Calculated properties

We ran PBEsol on NaCuSe (Cmme, no. 67) (+2% biaxial strain in the (001) plane) and found that its computed band gap is 1.66 eV.

When Zr6CrAs2 (P-62m) is calculated with HSE06, the computed band gap is 0.00 eV.

We ran LDA on RuGaH6 (R-3) and found that its computed band gap is 0.00 eV.

In the lab, unstrained HfSiO4 (amorphous) shows a band gap of 6.0 eV. We ran HSE06 on hafnium silicate (HfSiO$_4$) (F-43m, no. 216) (+2.4% uniaxial strain along [110], other dimensions held) and found that its computed band gap is 6.22 eV.

When ordered LiLuPdSi$_{0.5}$Ge$_{0.5}$ (R3m, no. 160) is calculated with LDA, the computed band gap is 0.50 eV.

When Na$_2$CaGe (Fm-3m, no. 225) is calculated with SCAN, the computed band gap is 0.29 eV.

When MgLa$_3$Ru (Pm-3m, no. 221) (on the lattice of MgLa3Fe) is calculated with PBEsol, the computed band gap is 0.00 eV.

In experiments on Si0.2Ge0.8 (diamond, random alloy, Fd-3m), the band gap is 0.85 eV (300 K). When ordered Si$_{0.2}$Ge$_{0.8}$ (R-3m, no. 166) is calculated with HSE06, the computed band gap is 0.96 eV.